{"compound": "Al3B4N7", "space_group": "Cm, No. 8", "method": "GLLB-SC", "effective mass of electrons [mₑ]": 0.48}
{"compound": "Li2IrOsO6", "space_group": "R-3", "system": "-3% biaxial strain in the (0001) plane", "method": "PBE", "electronic density of states near the Fermi level (within about 0.2 eV) [states/eV per atom]": 0.444, "total energy per atom referenced to zero strain [meV/atom]": 13.38, "⟨σ_∥⟩ (tension positive) [GPa]": -6.902}
{"compound": "MoReP2Cl2", "space_group": "Cm", "system": "-3% biaxial strain in the (100) plane", "method": "PBE+D3(BJ)", "electronic density of states near the Fermi level (within about 0.2 eV) [states/eV per atom]": 0.485, "total energy per atom referenced to zero strain [meV/atom]": 21.81, "⟨σ_∥⟩ (tension positive) [GPa]": -6.740}
{"compound": "Mg3SSeTe", "space_group": "P3m1, No. 156", "system": "at p = 1 GPa", "method": "HSE03", "calculated energy gap [eV]": 2.1}
{"compound": "BiSbSe2Te", "system": "two-dimensional (2D) nanosheet, biaxial in-plane strain ε = +2.25%", "method": "PET-OMat-S+D3(BJ) (machine-learned potential)", "remark": "without LO-TO splitting", "highest optical phonon frequency at Γ [cm^-1]": 179}
{"compound": "VReS3Se", "space_group": "P3m1", "method": "r2SCAN+rVV10", "electronic density of states near the Fermi level (within about 0.4 eV) [states/eV per atom]": 0.523, "spin polarization ratio near the Fermi energy [%]": 0.31, "maximum site-projected spin moment [μ_B]": 0.710}
{"compound": "Cu2GaN2I", "space_group": "I-4m2, No. 119", "method": "BLYP", "remark": "without LO-TO splitting", "highest optical phonon frequency at Γ [cm^-1]": 381}
{"compound": "ordered Sc0.25In0.75N", "space_group": "Cm, No. 8", "method": "r2SCAN", "⟨d_NN⟩ (In site, 4-fold coordination) [Å]": 2.167}
{"compound": "SnSi5Ge6", "space_group": "Cm, No. 8", "method": "SevenNet-l3i5 (machine-learned potential)", "bulk modulus B_0 [GPa]": 70}
{"compound": "ordered HgS0.25Se0.25Te0.5", "space_group": "Pm, No. 6", "method": "PBE", "⟨d_NN⟩ (Hg site, 4-fold coordination) [Å]": 2.776}
{"compound": "CoPtAl", "space_group": "P3m1", "method": "PW91", "electronic density of states near the Fermi level (within about 0.2 eV) [states/eV per atom]": 0.884, "average electron speed at the Fermi level [10⁵ m/s]": 2.997, "spin polarization ratio near the Fermi energy [%]": -33.85, "maximum site-projected spin moment [μ_B]": 0.814}
{"compound": "KMgSb", "space_group": "P4/nmm, No. 129", "system": "-1.5% (001) biaxial strain", "method": "LDA", "remark": "without LO-TO splitting", "highest optical phonon frequency at Γ [cm^-1]": 278}
{"compound": "CuCo2BiO4", "space_group": "C2/m, No. 12", "system": "at p = 5 GPa", "method": "PBEsol", "first-shell Cu bond distance (max.) [Å]": 2.134, "relative volume change [%]": -2.792}
{"compound": "BaMg4Si3", "space_group": "P4/mmm, No. 123", "method": "PET-OMAD-S (machine-learned potential)", "atomic volume [A^3/atom]": 22, "experiment": "volume = 22.90 Å³/atom (293 K, diffraction)"}
{"compound": "InGa2AuSb4", "space_group": "Pmm2", "method": "PET-OMat-S (machine-learned potential)", "bulk modulus B_0 [GPa]": 43}
{"compound": "TiCrN2", "space_group": "P2/m, No. 10", "method": "MACE-MPA-0 (machine-learned potential)", "Voigt–Reuss–Hill shear modulus [GPa]": 93.25, "Young's modulus E in the Hill approximation [GPa]": 245.3}
{"compound": "ordered LiTa0.5Nb0.5O3", "space_group": "R3, No. 146", "system": "+3% equibiaxial strain in (0001), other strain components zero", "method": "PBE", "calculated direct band gap [eV]": 3.466}
{"compound": "TiTaNb5N7", "space_group": "I4mm", "system": "at 2 GPa", "method": "PBE", "electronic density of states near the Fermi level (within about 0.4 eV) [states/eV per atom]": 0.447}
{"compound": "ZrGeO4", "space_group": "C2/m, No. 12", "method": "rigid-ion Morse (force field)", "remark": "doubtful: it relaxed to a cell whose proportions differ from the given one's by over 8%", "Voigt–Reuss–Hill shear modulus [GPa]": 59.63, "Young's modulus E in the Hill approximation [GPa]": 161.1, "polycrystalline Poisson's ratio ν (Hill average)": 0.351, "polycrystalline longitudinal sound velocity [km s⁻¹]": 7.230, "isotropic aggregate V_S [km s⁻¹]": 3.466, "Θ_D (elastic) [K]": 497.3}
{"compound": "Cd3F2Br2Cl2", "space_group": "Fmmm", "system": "-1% uniaxial strain along [010]", "method": "PBEsol", "a [Å]": 8.471, "b [Å]": 10.46, "cell parameter along the c axis [Å]": 11.34, "ρ_calc [g/cm³]": 4.005, "nearest-neighbor distance averaged over all atoms [Å]": 2.367, "shortest F–X distance (X in the first shell) [Å]": 2.118}
{"compound": "Ca2OsH6", "space_group": "Fm-3m, No. 225", "system": "+1% (110) biaxial strain", "method": "HSE06", "calculated direct band gap [eV]": 4.036}
{"compound": "Ta2WCN2", "space_group": "Amm2, No. 38", "system": "uniaxial ε_[010] = +3%, ε_⊥ = 0", "method": "PBE", "electronic density of states near the Fermi level (within about 0.2 eV) [states/eV per atom]": 0.154, "total energy per atom referenced to zero strain [meV/atom]": 16.36, "uniaxial normal stress (compression negative) [GPa]": 14.94}
{"compound": "InScAl2O6", "space_group": "P21/c", "system": "+0.5% biaxial strain in the (001) plane", "method": "r2SCAN", "total energy per atom referenced to zero strain [meV/atom]": 0.493, "⟨σ_∥⟩ (tension positive) [GPa]": 1.439}
{"compound": "Sr4N2O", "space_group": "I4/mmm, No. 139", "method": "r2SCANh", "calculated direct band gap [eV]": 0.806}
{"compound": "YAl4BN6", "space_group": "P3m1, No. 156", "method": "PBEsol", "atomic volume [A^3/atom]": 11}
{"compound": "ReNi4", "space_group": "I4/m", "method": "SevenNet-0 (machine-learned potential)", "E_f [eV per atom]": -0.1}
{"compound": "ordered Sn0.25Si1.25Ge0.5C", "space_group": "P3m1, No. 156", "system": "-1% uniaxial strain parallel to [1-100]", "method": "PBE", "electronic density of states near the Fermi level (within about 0.4 eV) [states/eV per atom]": 0.172}
{"compound": "AgPdSi2", "space_group": "Cmcm, No. 63", "method": "PET-OMat-S (machine-learned potential)", "lowest optical phonon frequency at Γ (imaginary shown as negative) [cm^-1]": 41.47}
{"compound": "Na3VAs2Cl2", "space_group": "Fmm2, No. 42", "method": "PBE", "ρ_calc [g/cm³]": 2.379, "nearest-neighbor distance averaged over all atoms [Å]": 2.462, "a [Å]": 8.465, "b [Å]": 9.319, "cell parameter along the c axis [Å]": 12.06, "average first-shell bond length around the As site [Å]": 2.236}
{"compound": "Ge3ZrSn2O9", "space_group": "P-3m1, No. 164", "method": "PBEsol", "hole effective mass (harmonic mean over directions) [mₑ]": 1.762}
{"compound": "PtSe2", "system": "two-dimensional (2D) nanosheet, uniaxial strain ε_yy = +1.2%, y in-plane and ⊥ shortest lattice vector", "method": "PBEsol", "remark": "doubtful", "effective mass of electrons [mₑ]": 0.28}
{"compound": "Sn3Ge3Si6N16", "space_group": "P1", "system": "-2.25% biaxial strain in the (010) plane, other dimensions held", "method": "HSE06@PBE", "calculated direct band gap [eV]": 4.421}